DFT results

compound  symmetry  case  theory  result  lab value
LaY2O4  Cmcm  +0.75% biaxial strain in the (001) plane  DFT-r2SCAN  a-axis length 3.383 Å; unit cell dimension b 11.29 Å; cell length c 10.95 Å; density 6.045 g/cc; average nearest-neighbour interatomic distance 2.301 Å; shortest O–X distance (X in the first shell) 2.232 Å  -
tetragonal Zr4Co3NiSi4  I-42m  +1% (001) biaxial strain  DFT-PBEsol  a-axis length 5.815 Å; cell length c 11.42 Å; density 6.131 g/cc; average nearest-neighbour interatomic distance 2.494 Å; shortest Co–X distance (X in the first shell) 2.489 Å; longest Co–neighbour distance in the first coordination sphere 2.506 Å  -
higher manganese silicide Mn4Si7  -  -  DFT-r2SCAN  a-axis length 5.456 Å; cell length c 17.15 Å; density 5.417 g/cc; average nearest-neighbour interatomic distance 2.291 Å; shortest Si–X distance (X in the first shell) 2.270 Å; longest Si–neighbour distance in the first coordination sphere 2.875 Å  a = 5.526, c = 17.516 Å (diffraction), density 5.186 g/cm³ (tetragonal Mn4Si7 type)
rhombohedral Hf2Zr2C3O  R-3m  under an applied pressure of 15 GPa  DFT-r2SCAN  a-axis length 3.233 Å; cell length c 31.49 Å; density 10.34 g/cc; average nearest-neighbour interatomic distance 2.249 Å; shortest O–X distance (X in the first shell) 2.331 Å; longest O–neighbour distance in the first coordination sphere 2.331 Å  -
Al6N2P3As  P3m1  +1% biaxial strain in the (0001) plane  DFT-r2SCAN  a-axis length 3.673 Å; cell length c 17.89 Å; density 2.842 g/cc; average nearest-neighbour interatomic distance 2.141 Å; shortest Al–X distance (X in the first shell) 1.878 Å; longest Al–neighbour distance in the first coordination sphere 2.443 Å  -
RbAuCl4  C2/c  -  DFT-r2SCAN  a-axis length 12.39 Å; unit cell dimension b 5.873 Å; cell length c 9.951 Å; density 3.966 g/cc; average nearest-neighbour interatomic distance 2.487 Å; β angle of the conventional unit cell 101.2 °  b = 5.902 Å (crystal structure determination, on the paper's own axes), density 3.95 g/cm³
SrSbS4  P-1  +3% biaxial strain in the (001) plane  DFT-r2SCAN  a-axis length 5.733 Å; unit cell dimension b 7.196 Å; cell length c 8.277 Å; density 3.461 g/cc; average nearest-neighbour interatomic distance 2.429 Å; shortest S–X distance (X in the first shell) 2.078 Å  -
triclinic C6H12AgN2O8  P-1  -2.4% (001) biaxial strain  r2SCAN+D3(BJ)  a-axis length 4.551 Å; unit cell dimension b 6.273 Å; cell length c 9.356 Å; density 2.247 g/cc; average nearest-neighbour interatomic distance 1.157 Å; shortest N–X distance (X in the first shell) 1.286 Å  -
monoclinic PdCoNiAuIn6  Pm  +1.5% (001) biaxial strain  DFT-r2SCAN  a-axis length 5.578 Å; unit cell dimension b 4.570 Å; cell length c 7.704 Å; density 9.385 g/cc; average nearest-neighbour interatomic distance 2.718 Å; shortest In–X distance (X in the first shell) 2.691 Å  -
triclinic Zn2Ge2PAs3  P1  ε_[100] = +2%, uniaxial  DFT-r2SCAN  a-axis length 6.976 Å; unit cell dimension b 6.872 Å; cell length c 7.896 Å; density 4.973 g/cc; average nearest-neighbour interatomic distance 2.385 Å; shortest As–X distance (X in the first shell) 2.378 Å  -
monoclinic CoPtNi6Si8  Pm  -3% (001) biaxial strain  DFT-r2SCAN  a-axis length 5.504 Å; unit cell dimension b 3.266 Å; cell length c 10.62 Å; density 7.230 g/cc; average nearest-neighbour interatomic distance 2.263 Å; shortest Ni–X distance (X in the first shell) 2.246 Å  -
hexagonal Hf3IrAg2Al3  P-62m  under an applied pressure of 12 GPa  DFT-r2SCAN  a-axis length 6.496 Å; cell length c 4.079 Å; density 11.41 g/cc; average nearest-neighbour interatomic distance 2.584 Å; ⟨d⟩ from the Ag site to its 9 NNs 2.728 Å  -